r²SCAN gives Al₃Os₂ in No. 139 an average volume per atom of 14 Å³/atom.
r2SCAN+rVV10 predicts that Ba₆Bi₃F₈Sr in No. 123 has an average volume per atom of 26 Å³/atom.
r²SCAN gives Hg₂In₄MnPb₂ in No. 12 an average volume per atom of 25 Å³/atom.
r²SCAN predicts that Co₂Fe₃Ir₃ in No. 123 has an average volume per atom of 13 Å³/atom.
HSE gives BiInSe2 in R-3m an average volume per atom of 29 Å³/atom.
r²SCAN predicts that BaCeN₂ in No. 194 has an average volume per atom of 18 Å³/atom.
r2SCAN+rVV10 gives GeN₃Ti₄ in No. 194 an average volume per atom of 11 Å³/atom.
Experiment gives LaO4Ta (P21/c) a volume of 13.58 Å³/atom (diffraction). r²SCAN predicts that monoclinic LaO₄Ta has an average volume per atom of 14 Å³/atom.